PbAs2O6 in P-31m, trigonal, on the lattice of PbV2O6 / hybrid DFT (HSE06) / computed VBM–CBM gap: 3.35 eV
Sn3GeSi8 in Cm, monoclinic, -2.25% uniaxial strain along [001] / DFT (LDA) / computed VBM–CBM gap: 0.00 eV
ReIr3 in P63/mmc, hexagonal / OFR2 / computed VBM–CBM gap: 0.00 eV
Zn2HgS2Te in Imm2, orthorhombic / vdW-DF / computed VBM–CBM gap: 0.41 eV
ordered MnSi0.5Ge0.5 in P21, monoclinic / v2-sregTM / computed VBM–CBM gap: 0.00 eV
NbVNi6 in P-6m2, hexagonal / DFT (LDA) / computed VBM–CBM gap: 0.00 eV
HfNb2MoC4 in C2/m, monoclinic, -1.5% uniaxial strain along [001] / LAK / computed VBM–CBM gap: 0.00 eV
Hf2TiCrN4 in Pmm2, +1.6% biaxial strain in the (100) plane, other dimensions held / DFT (PBEsol) / computed VBM–CBM gap: 0.00 eV
TaIr in Pm-3m / DFT (PBEsol) / computed VBM–CBM gap: 0.00 eV
orthorhombic CsPbBr3 / PBE0-1/3 / computed VBM–CBM gap: 4.95 eV
MoNi3 in Pmmn, orthorhombic / GAM / computed VBM–CBM gap: 0.00 eV
HfV5 in Cmmm, orthorhombic / DFT (LDA) / computed VBM–CBM gap: 0.00 eV
Hf3TiTa4Si4 in Amm2, orthorhombic, -3% uniaxial strain along [010] / DFT (LDA) / computed VBM–CBM gap: 0.00 eV
Pt3Ag5 in Cmmm / TM / computed VBM–CBM gap: 0.00 eV
Ta3Nb7 in C2/m, -0.5% biaxial strain in the (010) plane / hybrid DFT (HSE06) / computed VBM–CBM gap: 0.00 eV
CrMnSb2O8 in Cmmm, orthorhombic / hybrid DFT (HSE06) / computed VBM–CBM gap: 1.98 eV
AgSbSe in Pnma, orthorhombic, +0.8% uniaxial strain along [001] / hybrid DFT (HSE06) / computed VBM–CBM gap: 0.68 eV
Sr2Zn2As3 in C2/m, monoclinic, -3.6% biaxial strain in the (001) plane, other dimensions held / hybrid DFT (HSE06) / computed VBM–CBM gap: 0.62 eV
Ta2MoO6 in P-31m, trigonal / hybrid DFT (HSE06) / computed VBM–CBM gap: 0.00 eV
Mg2PbBe2Te5 in R3m / DFT (PBEsol) / computed VBM–CBM gap: 0.55 eV
In4Ga2Se5S in P3m1, trigonal, at 8 GPa / B1WC / computed VBM–CBM gap: 1.50 eV
ordered GaAs0.875Sb0.125 in I-42m, tetragonal / hybrid DFT (HSE06) / computed VBM–CBM gap: 1.15 eV
RuO4 in C2/c, -2% biaxial strain in the (100) plane / r2SCAN+D3(BJ) / computed VBM–CBM gap: 2.52 eV
Sn2SSeTe2 in P3m1, trigonal / N12-SX / computed VBM–CBM gap: 0.00 eV
KCaSbCl6 in P312, trigonal / hybrid DFT (HSE06) / computed VBM–CBM gap: 4.46 eV
C28H14S2 in P-1, triclinic / DD-RSH-CAM / computed VBM–CBM gap: 2.94 eV
Ta4ReWMnFe in Pmm2, orthorhombic / hybrid DFT (HSE06) / computed VBM–CBM gap: 0.00 eV
β-MgMoO4 in C2/m, monoclinic, +1.5% uniaxial strain along [100] / hybrid DFT (HSE06) / computed VBM–CBM gap: 5.35 eV; vs experiment: MgMoO4 (C2/m): optical gap = 4.97 eV (the energy at which the edge's Urbach tails converge, from 100 to 500 K, by optical absorption, on a single crystal)
chalcopyrite CuAlSe2 in I-42d, -0.5% uniaxial strain along [001] / DFT (PBEsol) / computed VBM–CBM gap: 0.95 eV; vs experiment: unstrained CuAlSe2 (I-42d): band gap = 2.67 eV (direct)
LiS in P63/mmc, hexagonal / MN15 / computed VBM–CBM gap: 4.39 eV
CaMgTi4O10 in Amm2, orthorhombic, +1% uniaxial strain along [001] / TASK / computed VBM–CBM gap: 3.84 eV
Zr4VC4 in I4/m, tetragonal / DFT (r2SCAN) / computed VBM–CBM gap: 0.00 eV